According to HSE, orthorhombic CdIn2SnN4 (Pmc2_1) has a theoretical energy band gap of 0.65 eV. At the HSE level, Mg3CdSe4 (I-42m) shows a theoretical energy band gap of 3.08 eV. According to HSE, orthorhombic TlSc3S5 (Pnma) has a theoretical energy band gap of 2.19 eV. According to r²SCAN, orthorhombic Y5Ge4 (Cmce) has a theoretical energy band gap of 0.00 eV. At the HSE level, rhombohedral BeB12N2 (R-3m) shows a theoretical energy band gap of 3.80 eV. At the HSE level, low clinoenstatite magnesium metasilicate shows a theoretical energy band gap of 6.74 eV. In the lab, MgSiO3 (enstatite, Pbca) shows a band gap of 8.8 eV (300 K, normal-incidence specular reflectance). According to r²SCAN, TlPbRu2O7 (Imma) has a theoretical energy band gap of 0.00 eV. At the HSE level, tetragonal Cs2Hf2CP2 (I4/mmm) shows a theoretical energy band gap of 0.00 eV. At the HSE level, monoclinic Li10Lu10O19 (P2_1/m) shows a theoretical energy band gap of 2.60 eV. At the r²SCAN level, rhombohedral Ca3MnN3 (R-3) shows a theoretical energy band gap of 0.00 eV. According to HSE, monoclinic BIT (Cc) has a theoretical energy band gap of 3.79 eV. As measured, Bi4Ti3O12 (phase not stated) has a band gap of 3.1 eV. At the r²SCAN level, monoclinic NaMgAuSnO4 (P2_1/c) shows a theoretical energy band gap of 0.91 eV. At the HSEsol level, orthorhombic RhTaO4 (Pbcn) shows a theoretical energy band gap of 2.16 eV. At the HSE level, K2Zn2O3 (P21/c) shows a theoretical energy band gap of 3.15 eV. At the HSE level, cubic sodium calcium orthosilicate (P2_13) shows a theoretical energy band gap of 5.11 eV. At the HSE level, rhombohedral Rb2BaMo2O8 (R-3m) shows a theoretical energy band gap of 6.02 eV. Experimentally, it has an optical gap of 4.4 eV (UV/Vis-NIR absorption edge).